Calculated properties

## Ga₂AlN₃ in No. 156
PET-OMat-S (machine-learned potential) results
volume: 11 Å³/atom

## In5PAs4 in I-4m2, +1.5% biaxial strain in the (001) plane
DFT-PBE results
energy relative to the unstrained cell: 2.730 meV/atom
mean in-plane stress, positive in tension: 1.011 GPa

## AlNO₄ in No. 154
DFT-PBEsol results
mean electron effective mass: 0.55 m_e

## ScLaSi₂O₇ in No. 5
DFT-PBE results
theoretical band gap: 4.6 eV

## ScFeS3 in Pm-3m
DFT-PBEsol results
remark: doubtful
net magnetic moment: 0.5 μB/atom

## GaAlSc₂O₆ in No. 146
DFT-PBEsol results
volume: 10 Å³/atom

## Ta4Ti2C3N3 in P-62m
SevenNet-l3i5 (machine-learned potential) results
elastic constant C44: 108.4 GPa

## AsNbO₄ in No. 33, uniaxial strain ∥ [001]: +1.6%
HSE06@PBE results
theoretical band gap: 4.4 eV

## ordered CdS₀.₈Se₀.₂ in No. 8
DFT-r2SCAN results
shortest distance from Se to its first shell of neighbours: 2.638 Å
longest distance from Se to its first shell of neighbours: 2.651 Å

## AlYSc₂O₆ in No. 146
DFT-PBEsol results
volume: 11 Å³/atom

## ZnSnSi₂O₆ in No. 15, under biaxial strain of +0.75% in the (100) plane
DFT-r2SCAN results
mean electron effective mass: 1.15 m_e

## hexagonal CsMgCl3 in P63/mmc
DFT-PBE results
volume: 30 Å³/atom

## Sn3SiGe4 in Cm, -0.75% uniaxial strain along [010]
DFT-PBEsol results
volume: 27 Å³/atom

## Ru₂LuSi₂ in No. 139
DFT-r2SCAN results
volume: 16 Å³/atom
expt.: volume 16.11 Å³/atom (diffraction)

## In3GaAlAs5 in R3m
DFT-r2SCAN results
density: 5.175 g/cm³
mean distance to the nearest neighbour: 2.528 Å
lattice constant a: 4.195 Å
lattice constant c: 51.51 Å
mean distance from the As site to its 4 nearest neighbours: 2.573 Å

## In₂B₅AlN₈ in No. 156, under biaxial strain of -2% in the (0001) plane
MACE-MPA-0 (machine-learned potential) results
volume: 8 Å³/atom